Simulation summary

- C (space group Fd-3m): revPBE shear modulus (Hill average) 519.5 GPa, Young's modulus (Hill average) 1114 GPa, elastic constant C11 1056 GPa, elastic constant C12 123.4 GPa, elastic constant C44 558.4 GPa, Poisson's ratio (Hill average) 0.072; vs lab value: shear modulus = 535.7 GPa (295 K, Voigt-Reuss-Hill average of measured elastic constants), Young's modulus = 1000 GPa (diamond, type IIa), C11 = 1076 GPa (diamond, single crystal, 293 K, ultrasonic), C12 = 124 GPa (diamond, single crystal, 298 K), C44 = 576 GPa (diamond, single crystal, 298 K, adiabatic), Poisson's ratio = 0.07 (diamond, 298 K)
- ZrTi₂TaSi₈ (space group Pmm2): MACE-MPA-0 (machine-learned potential) shear modulus (Hill average) 105.1 GPa, Young's modulus (Hill average) 256.5 GPa, Poisson's ratio (Hill average) 0.220
- ordered AgPTe₂.₅S₀.₅ (space group C2): PET-OMat-S (machine-learned potential) (remark: doubtful: it relaxed to a cell whose proportions differ from the given one's by over 8%) shear modulus (Hill average) 5.93 GPa, Young's modulus (Hill average) 16.31 GPa, highest zone-centre vibration of the computed cell 451.4 cm⁻¹, energy of mixing from AgPS3 and AgPTe3 in the C2/m structure -1.064 meV/atom, Poisson's ratio (Hill average) 0.376, longitudinal speed of sound in a polycrystal 2.341 km/s
- ilmenite-type lithium metaniobate (space group R3̄): PW91 shear modulus (Hill average) 39.66 GPa, Young's modulus (Hill average) 102.6 GPa, elastic constant C11 208.6 GPa, elastic constant C12 94.20 GPa, elastic constant C13 18.32 GPa, elastic constant C33 121.0 GPa; vs lab value: LiNbO3 (R3c): shear modulus = 68 GPa, Young's modulus = 170 GPa
- gold (Au): EAM (force field) shear modulus (Hill average) 27.51 GPa, Young's modulus (Hill average) 78.25 GPa, elastic constant C11 186.4 GPa, elastic constant C12 157.4 GPa, elastic constant C44 42.18 GPa, Poisson's ratio (Hill average) 0.422; vs lab value: shear modulus = 28 GPa (fcc, polycrystal), Young's modulus = 77 GPa (293 K), C11 = 192.3 GPa (single crystal, 300 K, adiabatic), C12 = 157 GPa (fcc), C44 = 42 GPa (fcc), Poisson's ratio = 0.44 (annealed)
- Mg₃SiGe₂N₆ (space group P31m): DFT (PBEsol) shear modulus (Hill average) 75.18 GPa, Young's modulus (Hill average) 192.3 GPa, highest zone-centre vibration of the computed cell 991.7 cm⁻¹, energy of mixing from MgGeN2 and MgSiN2 in the P3m1 structure -6.105 meV/atom
- cadmium(II) telluride (CdTe): DFT (PBE) shear modulus (Hill average) 13.79 GPa, Young's modulus (Hill average) 36.68 GPa, elastic constant C11 47.15 GPa, elastic constant C12 30.23 GPa, elastic constant C44 19.14 GPa, Poisson's ratio (Hill average) 0.330; vs lab value: shear modulus = 14.2 GPa, Young's modulus = 37 GPa (zincblende), C11 = 53.5 GPa (cubic), C12 = 36.8 GPa (298 K), C44 = 20 GPa (single crystal), Poisson's ratio = 0.41 (zincblende)
- ordered MgHf₀.₅Zr₀.₅O₃ (space group R3): DFT (PBE) shear modulus (Hill average) 72.82 GPa, Young's modulus (Hill average) 187.5 GPa, highest zone-centre vibration of the computed cell 651.5 cm⁻¹, energy of mixing from MgHfO3 and MgZrO3 in the R-3 structure 0.183 meV/atom, Poisson's ratio (Hill average) 0.287, longitudinal speed of sound in a polycrystal 6.461 km/s